Simulation summary

r2SCAN+D3(BJ)-ATM run on RbLiPdF6 (space group P312) (remark: without LO-TO splitting) finished: highest phonon wavenumber at q = 0 (without LO–TO splitting) = 611 cm⁻¹
PET-OMat-S (machine-learned potential) run on trigonal Ta3ZrW2C3 (space group P3m1) (remark: without LO-TO splitting) finished: highest phonon wavenumber at q = 0 (without LO–TO splitting) = 638 cm⁻¹
DFT (r2SCAN) run on D022 ZrAl3 (space group I4/mmm) (remark: without LO-TO splitting) finished: highest phonon wavenumber at q = 0 (without LO–TO splitting) = 347 cm⁻¹
SevenNet-0 (machine-learned potential) run on monoclinic PbO2 (space group C2/m), under 3 GPa pressure (remark: without LO-TO splitting) finished: highest phonon wavenumber at q = 0 (without LO–TO splitting) = 594 cm⁻¹; vs measured: PbO2 (P42/mnm) at ambient pressure: highest zone-centre phonon = 653 cm⁻¹ (Raman)
DFT (PBEsol) run on orthorhombic PtRh2Cu (space group Cmmm) (remark: without LO-TO splitting) finished: highest phonon wavenumber at q = 0 (without LO–TO splitting) = 256 cm⁻¹
DFT (r2SCAN) run on orthorhombic CsNiH (space group Cmcm) (remark: without LO-TO splitting) finished: highest phonon wavenumber at q = 0 (without LO–TO splitting) = 1495 cm⁻¹
PET-OMAD-S (machine-learned potential) run on rhombohedral Ga2Al2As3Sb (space group R3m) (remark: without LO-TO splitting) finished: highest phonon wavenumber at q = 0 (without LO–TO splitting) = 354 cm⁻¹
DFT (PBEsol) run on trigonal PbGe4C (space group P3m1) (remark: without LO-TO splitting) finished: highest phonon wavenumber at q = 0 (without LO–TO splitting) = 610 cm⁻¹
DFT (PBEsol) run on tetragonal Ti2Ag (space group I4/mmm), +2% axial strain along [100] at fixed cross-section (remark: without LO-TO splitting) finished: highest phonon wavenumber at q = 0 (without LO–TO splitting) = 289 cm⁻¹
DFT (r2SCAN) run on cubic BeS2 (space group Pa-3) (remark: without LO-TO splitting) finished: highest phonon wavenumber at q = 0 (without LO–TO splitting) = 517 cm⁻¹
SevenNet-0 (machine-learned potential) run on tetragonal MnGaSi (space group I4/mmm) (remark: without LO-TO splitting) finished: highest phonon wavenumber at q = 0 (without LO–TO splitting) = 328 cm⁻¹
PET-OMat-S (machine-learned potential) run on LuAl2Si2 (space group P-3m1), -1.6% biaxial strain in the (0001) plane (remark: without LO-TO splitting) finished: highest phonon wavenumber at q = 0 (without LO–TO splitting) = 388 cm⁻¹